Within PBE, Cd2STe [P4/mmm] is found to have a theoretical density of 6.372 g/cm3, an average distance from each atom to its closest neighbor of 2.926 Å, a unit-cell edge length a of 4.138 Å, a c-axis length of 5.852 Å and a mean Cd-site bond distance (CN = 6) of 2.926 Å.
SiC [P21] was studied in PBEsol, where its theoretical density equals 3.212 g/cm3, its average distance from each atom to its closest neighbor equals 1.722 Å, its unit-cell edge length a equals 4.501 Å, its lattice parameter b equals 5.815 Å, its c-axis length equals 4.752 Å and its lattice parameter β (conventional cell) equals 90.52 °. Measurements on SiC (2H wurtzite, P63mc) find a density of 3.2 g/cm³ (single crystal, X-ray density, X-ray diffraction).
ZnHgSe2 [P63mc] was studied in r2SCAN, where its theoretical density equals 6.779 g/cm3, its average distance from each atom to its closest neighbor equals 2.509 Å, its unit-cell edge length a equals 4.169 Å, its c-axis length equals 13.80 Å and its mean Se-site bond distance (CN = 4) equals 2.569 Å.
Al3Ga2P3Sb2 [R3m] was studied in PBE, where its theoretical density equals 3.803 g/cm3, its average distance from each atom to its closest neighbor equals 2.445 Å, its unit-cell edge length a equals 4.088 Å, its c-axis length equals 50.39 Å and its mean P-site bond distance (CN = 4) equals 2.446 Å.
SnO2 [Cc] was studied in PBE, where its theoretical density equals 3.600 g/cm3, its average distance from each atom to its closest neighbor equals 1.963 Å, its unit-cell edge length a equals 5.741 Å, its lattice parameter b equals 10.11 Å, its c-axis length equals 9.584 Å and its lattice parameter β (conventional cell) equals 90.49 °. When SnO2 (cassiterite, P42/mnm) is measured, the density is 6.95 g/cm³ (single crystal).
Within rev-vdW-DF2, CoCl2 [C2/m] (remark: not the ground state) is found to have a theoretical density of 3.588 g/cm3, an average distance from each atom to its closest neighbor of 2.405 Å, a unit-cell edge length a of 6.123 Å, a lattice parameter b of 3.469 Å, a c-axis length of 6.028 Å and a lattice parameter β (conventional cell) of 110.2 °. Experimentally, CoCl2 (R-3m) has a density of 3.356 g/cm³ (given as specific gravity).
Within PBE, FeZrCa2O6 [Fm-3m] is found to have a theoretical density of 4.468 g/cm3, an average distance from each atom to its closest neighbor of 2.065 Å, a unit-cell edge length a of 7.832 Å and a mean Ca-site bond distance (CN = 12) of 2.771 Å.
TiF2 [Fm-3m] was studied in PBEsol, where its theoretical density equals 4.306 g/cm3, its average distance from each atom to its closest neighbor equals 2.207 Å, its unit-cell edge length a equals 5.098 Å and its mean F-site bond distance (CN = 10) equals 2.412 Å. Experimentally, it has a = 5.155 Å (diffraction). Experimentally, TiF2 (phase not stated) has a density of 3.7 g/cm³.
GaS [P63/mmc] (started as NiAs type) was studied in r2SCAN+D3(BJ), where its theoretical density equals 4.789 g/cm3, its average distance from each atom to its closest neighbor equals 2.610 Å, its unit-cell edge length a equals 3.560 Å, its c-axis length equals 6.431 Å and its shortest interatomic distance involving Ga equals 2.610 Å. As measured, GaS (hexagonal (lamellar), P63/mmc) has a density of 3.86 g/cm³.
B2 AlCo was studied in PBEsol, where its theoretical density equals 6.295 g/cm3, its average distance from each atom to its closest neighbor equals 2.451 Å, its unit-cell edge length a equals 2.830 Å and its mean Al-site bond distance (CN = 8) equals 2.451 Å. Measurements on it find a density of 6.14 g/cm³ (B2, from lattice parameters) and a = 2.87 Å (β, cP2).
InGe2SbSe5 [P3m1] was studied in rev-vdW-DF2, where its theoretical density equals 5.830 g/cm3, its average distance from each atom to its closest neighbor equals 2.776 Å, its unit-cell edge length a equals 4.011 Å, its c-axis length equals 15.88 Å and its mean In-site bond distance (CN = 6) equals 2.819 Å.
Within PBEsol, Ga5InP6 [P3m1] is found to have a theoretical density of 4.297 g/cm3, an average distance from each atom to its closest neighbor of 2.370 Å, a unit-cell edge length a of 3.880 Å, a c-axis length of 19.25 Å and a mean P-site bond distance (CN = 4) of 2.387 Å.
AlCuO2 [I-42d] was studied in PBE, where its theoretical density equals 4.461 g/cm3, its average distance from each atom to its closest neighbor equals 1.879 Å, its unit-cell edge length a equals 4.612 Å, its c-axis length equals 8.577 Å and its mean O-site bond distance (CN = 4) equals 1.967 Å. Experimentally, AlCuO2 (delafossite, R-3m) has a density of 5.06 g/cm³.
Within PBE, MnZnSe2 [R3m] is found to have a theoretical density of 4.684 g/cm3, an average distance from each atom to its closest neighbor of 2.502 Å, a unit-cell edge length a of 4.116 Å, a c-axis length of 20.18 Å and a mean Zn-site bond distance (CN = 4) of 2.503 Å. In the lab, Zn0.5Mn0.5Se (alloy, wurtzite, P63mc) shows a density of 4.7869 g/cm³ (X-ray density, X-ray diffraction).
ReWS2Se2 [P3m1] was studied in PBE+D3(BJ), where its theoretical density equals 8.940 g/cm3, its average distance from each atom to its closest neighbor equals 2.443 Å, its unit-cell edge length a equals 3.188 Å, its c-axis length equals 12.50 Å and its mean Re-site bond distance (CN = 6) equals 2.472 Å.
Within rev-vdW-DF2, GeSn2C3 [P3m1] is found to have a theoretical density of 6.479 g/cm3, an average distance from each atom to its closest neighbor of 1.988 Å, a unit-cell edge length a of 3.029 Å, a c-axis length of 11.16 Å and a mean distance between the Sn site and its first-shell neighbors of 2.266 Å.